Calculated properties

Within hybrid DFT (HSE06), a zinc dopant on an aluminum site in ordered In0.75Al0.25As0.5Sb0.5 [C2] (1 out of 5) is found to have a calculated widest gap near the Fermi level of 0.466 eV and a calculated gap between filled and empty levels of 0.000 eV. Within DFT-PBEsol, ordered SrS0.2Se0.8 [I4/mmm] is found to have a calculated widest gap near the Fermi level of 2.050 eV and a calculated gap between filled and empty levels of 2.050 eV. Co substituting for Au in Ba5Au2O8 [I4/mmm] (1 in 4) was studied in hybrid DFT (HSE06) (remark: doubtful), where its calculated widest gap near the Fermi level equals 2.571 eV. Within DFT (r2SCAN), a tin dopant on a calcium site in scheelite-type CaWO4 (1 out of 8) is found to have a calculated widest gap near the Fermi level of 3.147 eV and a calculated gap between filled and empty levels of 3.147 eV. An yttrium dopant on a vanadium site in tetragonal scheelite BiVO4 (x_Y = 12.5%) was studied in DFT (LDA), where its calculated widest gap near the Fermi level equals 1.178 eV and its calculated gap between filled and empty levels equals 1.178 eV. rhombohedral In2O3 was studied in HSE12, where its calculated widest gap near the Fermi level equals 3.216 eV and its calculated gap between filled and empty levels equals 3.216 eV. In experiments on In2O3 (R-3c), the optical gap is 3.08 eV (rhombohedral (corundum-type), from the matched diffraction card and hexagonal indexing, powder, UV-visible absorption). NaICl2 [P63/mmc] was studied in DFT (r2SCAN), where its calculated widest gap near the Fermi level equals 1.580 eV and its calculated gap between filled and empty levels equals 1.580 eV. A neutral magnesium antisite on the zinc site (site 1 of 3) in Mg3CdZn3O7 [R3m] (42-atom simulation cell) was studied in DSH, where its calculated widest gap near the Fermi level equals 3.442 eV and its calculated gap between filled and empty levels equals 3.442 eV. ZrI3 [P-31m] was studied in r2SCAN+D3(BJ), where its calculated widest gap near the Fermi level equals 0.516 eV and its calculated gap between filled and empty levels equals 0.000 eV. A scandium dopant on a beryllium site in BeP2 [P41212] (1 out of 16) was studied in EV93, where its calculated widest gap near the Fermi level equals 1.438 eV and its calculated gap between filled and empty levels equals 0.000 eV. Within DFT (r2SCAN), a chlorine dopant on an iodine site in ordered Mg0.5Hg0.5I [P63/mmc] (x_Cl = 6.25%) (remark: doubtful: the cells may differ in a second way, such as a distortion that only some of them made, so their differences needn't come from the stated change) is found to have a calculated widest gap near the Fermi level of 3.066 eV and a calculated gap between filled and empty levels of 3.066 eV. Within ωB97X, a neutral oxygen-site vacancy (next to 1 Si) in HfSn2SiO8 [Immm] (24-atom simulation cell) is found to have a calculated widest gap near the Fermi level of 8.264 eV and a calculated gap between filled and empty levels of 8.264 eV.